DFT results

- CuHg₂GaTe₄ (I4̄2m, tetragonal): HSE06 calculated smallest direct gap 0.534 eV, hole mass (harmonic mean over directions) 0.106 m_e
- palladium(IV) fluoride (Fdd2, orthorhombic), +0.8% biaxial strain in the (001) plane: r2SCAN+D3(BJ)-ATM (remark: without LO-TO splitting) highest zone-center phonon 669 cm-1
- BiInS₃ (P2₁/m, monoclinic), +0.8% biaxial strain in the (010) plane: r2SCAN lattice constant a 6.659 Å, lattice constant b 3.883 Å, density 5.334 g/cm³, mean distance to the nearest neighbour 2.647 Å, shortest distance from In to its first shell of neighbours 2.618 Å, longest distance from In to its first shell of neighbours 2.697 Å
- Ga₂NP (P3m1, trigonal), +2.4% biaxial strain in the (10-10) plane, other dimensions held: r2SCAN calculated band gap 0.0 eV
- MoV₂S₆ (R3̄, rhombohedral): v2-sregTM density of states within about 0.2 eV of the Fermi level 0.633 states/eV per atom
- HfSnPtSe6 (R3), -1.2% biaxial strain in the (0001) plane: HSE06+D3(BJ) volume 23 Å³/atom
- Ga₂GeTe₄ (C2/m, monoclinic): TASK density of states within about 0.2 eV of the Fermi level 0.216 states/eV per atom
- Mn₂CoAl (F4̄3m, cubic), +3% shear strain between [110] and [001]: optB86b-vdW (remark: doubtful: the run may have ended in a false, metastable or unconverged electronic or spin state) magnetic moment 1.7 μB/atom [observed: unstrained Mn2CoAl (F-43m): saturation moment per atom = 0.4825 μB (polycrystal, spontaneous magnetisation from isotherms at 2 K up to 10 T)]
- magnesium aluminum oxide spinel: HSE06 calculated band gap 7.2 eV
- BaSrAsI (R3m, rhombohedral): HSE06 volume 39 Å³/atom
- SnGe₁₂Si₃ (P3m1, trigonal), -3% biaxial strain in the (0001) plane: PET-MAD-S 1.6 (machine-learned potential) lowest optical phonon at the zone centre (negative if imaginary) 27.23 cm⁻¹
- Ta2AgPdAl2 (C2/m): HSE06 volume 16 Å³/atom
- Ga₅Al₃N₇As (P3m1, trigonal): MACE-MPA-0 (machine-learned potential) volume 12 Å³/atom
- Hf3NbAl2 (C2/m): HSE06 density of states within about 0.4 eV of the Fermi level 0.605 states/eV per atom
- Ca₆SeTe₅ (C2/m, monoclinic): PET-OMAD-S (machine-learned potential) shear modulus (Hill average) 25.67 GPa, Young's modulus (Hill average) 63.61 GPa, Poisson's ratio (Hill average) 0.239, longitudinal speed of sound in a polycrystal 4.124 km/s, transverse speed of sound in a polycrystal 2.416 km/s, elastic Debye temperature 256.3 K
- A15 Nb₃Au, +3% biaxial strain in the (111) plane, other dimensions held: r2SCAN calculated band gap 0.0 eV [observed: unstrained Nb3Au (Pm-3n): band gap = 0 eV (a metal, no gap)]
- Sn₂Ge₄Si₃C₃ (Cm, monoclinic): PET-OMat-S (machine-learned potential) formation energy 0.6 eV/atom
- Mg₂CdSe₂Te (Cmc2₁, orthorhombic), -3% uniaxial strain along [100], other dimensions held: r2SCAN calculated band gap 2.5 eV
- RbHgAuS₂ (Cmme, orthorhombic): RS-DDH calculated band gap 2.6 eV
- LaOsH₆ (R3̄m, rhombohedral): SCAN+rVV10 formation energy -0.3 eV/atom
- HfSnO₄ (C2/c, monoclinic), -0.75% biaxial strain in the (100) plane: r2SCAN calculated smallest direct gap 4.118 eV
- CdHgZn₂Te₄ (Amm2, orthorhombic): PET-OMat-S (machine-learned potential) lowest optical phonon at the zone centre (negative if imaginary) 24.15 cm⁻¹, mean lattice thermal conductivity at 300 K 2.136 W/(m K), mean lattice thermal conductivity at 300 K with a single isotope of each element 2.164 W/(m K)
- Sr₂PdH₄ (I4/mmm, tetragonal): r2SCAN formation energy -0.6 eV/atom
- In₃AlP₃Sb (R3m, rhombohedral): PBEsol transverse speed of sound in a polycrystal 2.551 km/s, elastic Debye temperature 285.7 K